Calculated properties

Compound & Symmetry & System & Method & Remark & Highest zone-center phonon [cm-1] & lab value \\
\hline
rock salt BaSe & Fm-3m, No. 225 & - & GGA-PBEsol & without LO-TO splitting & 108 & highest zone-centre phonon = 100 cm⁻¹ (infrared reflection TO mode) \\
ceria (CeO2) & - & under uniaxial strain of -1% in the [111] direction & GGA-PBEsol & without LO-TO splitting & 437 & unstrained CeO2 (cubic fluorite, Fm-3m): highest zone-centre phonon = 464 cm⁻¹ (ceramic, 300 K, Raman scattering) \\